Computed values

crystal, space group, system, theory, remark, volume [Å³ per atom], experimental value
KGeP, "P3m1, no. 156", -, DFT (PBEsol), -, 24.7, -
TiLaAs2, "R-3m, no. 166", -, rev-vdW-DF2, -, 22.7, -
ZrHf2N, "Immm, no. 71", -, DFT-LDA, -, 16.8, -
Cs2PdF3Cl, Amm2, -, r²SCAN+D3(BJ)-ATM, -, 25.6, -
ordered Nb2Te0.25Se0.75, "I4mm, no. 107", -, rVV10, -, 20.7, -
NiLiBr4, "I-4, no. 82", -, HSE06 hybrid DFT, not the ground state, 33.4, -
La3P2S, "C2/m, no. 12", -, SevenNet-0 (machine-learned potential), -, 27.1, -
In3CuSb2Te2, "P-4m2, no. 115", -2% axial strain in the [100] direction, BEEF-vdW, -, 34.5, -
w-BAs, -, -, DFT (PBEsol), -, 13.6, BAs (F-43m): volume 13.63 Å³/atom (diffraction)
PbSn3In4, "C222, no. 21", -, HSE06 hybrid DFT, -, 27.6, -
Ga2SiTe, I-42d, +2% uniaxial strain along [001], DFT (PBEsol), -, 25.7, -
ordered NaCl0.5Br0.5, "P-4m2, no. 115", -, PET-OMAD-S (machine-learned potential), -, 32.1, -
cubic spinel Zn2GeO4, -, -, rigid-ion Morse (force field), -, 10.0, Zn2GeO4 (R-3): volume 13.41 Å³/atom (diffraction)
Sc4Sb3Se, "Cmmm, no. 65", -, OFR2, -, 23.6, -
zinc-blende BeS, F-43m, -1% uniaxial strain along [110], DFT (PBEsol), -, 14.1, -
IrBa, "R-3m, no. 166", at p = 6 GPa, r²SCAN+D3(BJ), -, 25.6, -
AuAgNa2Te2, "P-6m2, no. 187", -, DFT (PBEsol), -, 25.9, -
ordered Ti0.5Zr0.5Zn, "Fm-3m, no. 225", -, HSE06 hybrid DFT, -, 17.0, -
SnBaF6, "R-3m, no. 166", -, SevenNet-0 (machine-learned potential), -, 15.9, -
Pt2Si3, "P63/mmc, no. 194", -, HSE06 hybrid DFT, -, 15.8, -
Ru2Si, "Fm-3m, no. 225", at p = 12 GPa, optB88-vdW, -, 14.2, -
AlSrF6, "Fm-3m, no. 225", under biaxial strain of +3.6% in the (001) plane, HSE06 hybrid DFT, -, 19.8, -
SnBa3S4, "Pmm2, no. 25", -, PET-OMAD-S (machine-learned potential), -, 30.3, -
InPd3, "Pm-3m, no. 221", -, mBEEF, -, 15.8, -
La2MgSiO6, "C2/m, no. 12", -, DFT (PBEsol), -, 10.9, -
Ti2GeC, R3m, -, PET-OMat-S (machine-learned potential), -, 13.5, -
Cu4ScMg, "F-43m, no. 216", -1% axial strain in the [111] direction, OFR2, -, 14.0, -
VW3Hf2C6, "P3m1, no. 156", -, HSE06 hybrid DFT, -, 10.6, -
ordered Ta0.5Nb1.5Se, "P4mm, no. 99", under biaxial strain of -3% in the (001) plane, rVV10, -, 19.2, -
Ca3NiAl3Si2, P-62m, -, r2SCAN meta-GGA, -, 19.5, -
Ti2RhPtSi2, P-6m2, -, HSE06 hybrid DFT, -, 14.1, -
Ru2Nb3Hf, "P4/mmm, no. 123", -, DFT (PBEsol), -, 16.7, -